RbCrI3 in P-1
functional: r2SCAN+rVV10
volume: 40.0 Å³ per atom
expt.: RbCrI3 (C2): volume 37.65 Å³/atom (diffraction)

NaF in I4/mcm, tetragonal
functional: PBE
volume: 17.6 Å³ per atom
expt.: NaF (Fm-3m): volume 12.49 Å³/atom (341 K, diffraction)

Co8H in Cmmm, orthorhombic
functional: r2SCAN
volume: 9.9 Å³ per atom

CdI2 in P-3m1, trigonal
functional: PBE
volume: 42.2 Å³ per atom
expt.: CdI2 (P3m1): volume 35.45 Å³/atom (diffraction)

Mo3As2O12 in P31m
functional: PBE
volume: 16.5 Å³ per atom

SrPt3Al4 in P4/mmm, tetragonal, non-spin-polarized
functional: r2SCAN
volume: 18.8 Å³ per atom

Ba6PtI10 in P-1, triclinic
functional: r2SCAN+rVV10
volume: 46.3 Å³ per atom

L12 ZrPt3 in Pm-3m, cubic
functional: r2SCAN
volume: 16.3 Å³ per atom
expt.: volume 15.88 Å³/atom (diffraction)

CaCu4MgO8 in I-4
functional: PBEsol
volume: 10.2 Å³ per atom

NaVO2 in C2/m, monoclinic
functional: r2SCAN
volume: 10.3 Å³ per atom

Cd2Cr3RhSe8 in C2/c
functional: r2SCAN
volume: 22.4 Å³ per atom

LaSeI in R-3m
functional: PBE
volume: 41.2 Å³ per atom

LiAlS2 in I-42d, tetragonal
functional: r2SCAN
volume: 19.8 Å³ per atom

FeCr2O7 in C2
functional: PBE+U
volume: 14.5 Å³ per atom

ScPdSn in P-62m, hexagonal
functional: r2SCAN
volume: 19.4 Å³ per atom

Th3RhIr2P3 in P-3m1, trigonal
functional: r2SCAN
volume: 19.9 Å³ per atom